Calculated properties

crystal & space group & system & measured & functional & remark & result \\
\hline
CoCu & P-6m2 & (11-20) surface, 7.5 Å film & - & PBE & - & net moment 0.86 μB/atom \\
tetragonal Ba₂ZnN₂ & I4/mmm, #139 & - & a = 4.152, c = 13.055 Å (diffraction) & PBE & - & lattice constant a 4.200 Å; lattice constant c 12.96 Å; density 5.349 g/cm³; mean distance to the nearest neighbour 2.150 Å; mean distance from Ba to its 5 nearest neighbours 2.904 Å \\
HfTiSi4 & Amm2 & - & - & PBE & - & lattice constant a 3.619 Å; lattice constant b 3.616 Å; lattice constant c 14.11 Å \\
monoclinic ordered InP₀.₆As₀.₄ & Cm, #8 & antimony on the arsenic site (Sb_As) (site 2 of 2), sublattice concentration 1/6 & - & PBEsol & - & substitution energy 0.48 eV \\
monoclinic Hf₂ZrSe₆ & C2/m, #12 & isolated sheet, 1 layer thick & - & HSE06@PBE & - & calculated band gap 1.24 eV \\
MgHg2Te3 & I-4m2 & (100) surface, 4.6 Å film & - & PBE+D3 & - & electron affinity 3.45 eV \\
rutile GeO₂(001) surface & P4₂/mnm, #136 & d_slab = 5.8 Å & - & r²SCAN & - & mean distance to the nearest neighbour 1.791 Å; distance between the film's outermost nuclei 5.720 Å; shortest distance between two atoms 1.791 Å \\
HfNI & R-3m & Zr substituting for Hf, 1 in 8 & - & r2SCAN+rVV10 & doubtful: it includes the strain energy of another functional's geometry & substitution energy 0.03 eV \\
ilmenite CdTiO₃(101̄1) surface & - & d_slab = 8.7 Å & - & PBEsol & - & mean distance to the nearest neighbour 1.905 Å; distance between the film's outermost nuclei 8.061 Å; shortest distance between two atoms 1.759 Å \\
cubic ordered GaSb₀.₇₅P₀.₂₅ & P4̄3m, #215 & tellurium on the antimony site (Te_Sb), 16.7% Te substitution & - & PBEsol & doubtful & density of states within about 0.4 eV of the Fermi level 0.202 states/eV per atom \\
BiInO3 & R32 & neutral H interstitial, 30-atom cell, from the pure elements & - & PBE & doubtful: it includes the strain energy of another functional's geometry & defect formation energy 1.44 eV \\
dreyerite (BiVO₄) & - & - & volume 14.63 Å³/atom (diffraction) & LAK & - & volume 14.7 Å³/atom \\
rhombohedral RuNi(101̄0) surface & R3̄m, #166 & d_slab = 5.2 Å & - & PBEsol & - & surface energy 2.93 J/m2 \\
monoclinic ordered W₀.₅Mo₀.₅O₃ & Pm, #6 & - & - & rev-vdW-DF2 & doubtful & mean electron mass 0.73 m_e \\
Lu2LaYB16 & Pm & - & - & MACE-MPA-0 (machine-learned potential) & - & bulk modulus 188 GPa \\
cubic Ge₃N₄ & I4̄3d, #220 & neutral nitrogen vacancy (V_N), 28 atoms per supercell & - & PBE & doubtful & net spin moment of the cell 0.925 μB \\
hexagonal La₂O₃ & P6/mmm, #191 & neutral lanthanum vacancy (V_La), +2% biaxial strain in the (0001) plane, 30-atom supercell & - & PBE+D3(BJ) & doubtful: the moment doesn't fit the electron count, so bands are partly filled on this k-mesh & net spin moment of the cell 2.502 μB; largest spin moment on one atom 0.213 μB \\
tetragonal MgZn₂S₂Se(100) surface & I4̄m2, #119 & d_slab = 4.0 Å & - & HSE06@PBE & - & calculated smallest direct gap 3.686 eV \\
BiSbTe₃ & - & neutral tellurium vacancy (V_Te) (next to 1 Bi and 2 Sb) in a sheet, 20 atoms per supercell & - & HSE06@PBE & doubtful & ionization energy 4.72 eV \\
hexagonal-diamond Ge(0001) surface & - & 16.7-Å-thick slab passivated with hydrogen & - & PBE & - & work function 4.26 eV \\
trigonal ordered In₀.₅Ga₀.₅Sb(112̄0) surface & P3m1, #156 & d_slab = 6.7 Å & - & HSE06 & - & ionization energy 5.27 eV \\
PbSn4SeTe4 & I4mm & - & - & r²SCAN & doubtful: it includes the strain energy of another functional's geometry & energy of formation -0.32 eV/atom \\
fluorite-type LuH₂ & - & - & formation enthalpy -49.5 kcal/mol (from dissociation pressures) & LDA & doubtful: it includes the strain energy of another functional's geometry & energy of formation -0.85 eV/atom \\
HfZrSe2Te2 & Pm & sheet, 1 layer & - & PBE+D3(BJ) & - & mean distance to the nearest neighbour 2.738 Å; height between the outermost atoms 3.393 Å; lattice constant a 3.824 Å; lattice constant b 6.619 Å \\